Simulation summary

Formula, Space group, Case, lab value, Method, Remark, Result
rock-salt tin antimonide, -, -, -, WC, -, density of states within about 0.2 eV of the Fermi level 0.434 states/eV per atom; mean Fermi velocity 13.73 10⁵ m/s
Na3Cr6O13, C2/m, -, -, PBE+U, -, volume 11.6 Å³/atom
In3GaPSb2As, Pmm2, -, -, DFT (PBEsol), without LO-TO splitting, highest zone-center phonon frequency 298 cm-1
CuAu-type copper indium diselenide, -, P = 1.5 GPa, -, DFT (PBEsol), doubtful, lowest optical phonon at the zone centre (negative if imaginary) 33.24 cm⁻¹
NaNbSeS, P-6m2, uniaxial [0001] strain of -2.25%, -, DFT-LDA, -, mean electron effective mass 0.54 m_e
GeSb2S2Te2, R-3m, -, -, rev-vdW-DF2, -, formation energy -0.09 eV/atom
B-tantalum pentoxide, C2/c, -, Ta2O5 (Pmmm): volume 12.73 Å³/atom (diffraction), PBEsol+U, -, volume 11.9 Å³/atom
iron(III) niobate, Cmmm, ferromagnetic (110) planes stacked antiferromagnetically, -, DFT (PBEsol), -, largest spin moment on one atom 3.899 μB; energy relative to the ferromagnetic start -63.30 meV per Fe atom
WO3, P4/nmm, "+2.25% uniaxial strain along [001], other dimensions held", -, DFT (PBEsol), -, "energy relative to the unstrained cell 3.892 meV/atom; uniaxial stress, positive in tension 4.046 GPa"
TiNbMo2, C2/m, -, -, DFT (PBEsol), -, volume 15.8 Å³/atom
BaSrRu2O6, Amm2, -, -, DFT (PBE), -, density of states within about 0.2 eV of the Fermi level 0.640 states/eV per atom
TiWAl, P-6m2, P = 2.5 GPa, -, RPBE, -, computed band gap 0.00 eV
GeSi2O6, C222, uniaxial [001] strain of -0.5%, -, GLLB-SC, -, computed band gap 8.20 eV
rutile FeF2, P42/mnm, -, volume 12.17 Å³/atom (diffraction), DFT (PBE), -, volume 12.5 Å³/atom
In3N2As, Imm2, under biaxial strain of +2% in the (001) plane, -, DFT (PBEsol), -, longest distance from As to its first shell of neighbours 2.624 Å; strain normal to the (001) plane -2.708 %
LiCrS2, C2/m, -0.8% biaxial strain in the (001) plane, unstrained LiCrS2 (P-3m1): volume 15.57 Å³/atom (diffraction), DFT (PBEsol), -, volume 14.8 Å³/atom